Simulation summary

Calculations on rhombohedral Sc2Ir3In2 (R3m, no. 160) with HSE06 yield a mean atomic volume of 18.4 Å3/atom.

With PBEsol, we obtain for Pb4MgS2Se3 (R-3m) a mean atomic volume of 25.7 Å3/atom.

Calculations on Zr5VC6 (C2/m) with r2SCAN yield a mean atomic volume of 12.4 Å3/atom.

With r²SCAN-L, we obtain for hexagonal cobalt carbodiimide (CoCN2) (P63/mmc, no. 194) a mean atomic volume of 8.9 Å3/atom.

With r2SCAN, we obtain for monoclinic BaSrGeS4 (P21/m, no. 11) (-2.4% uniaxial strain along [100]) a mean atomic volume of 26.5 Å3/atom.

With r²SCAN+D3(BJ), we obtain for monoclinic Si2CO6 (C2, no. 5) a mean atomic volume of 10.2 Å3/atom.

Calculations on InGa5P2Sb4 (P3m1) (at 1 GPa) with r2SCAN (remark: doubtful: the cell may not be fully relaxed) yield a mean atomic volume of 26.5 Å3/atom.

Calculations on rhombohedral Ag3AsSe3 (R3c, no. 161) (+1.5% biaxial strain in the (0001) plane) with r2SCAN yield a mean atomic volume of 24.0 Å3/atom. Measurements on unstrained Ag3AsSe3 (R3c) find a volume of 23.06 Å³/atom (diffraction).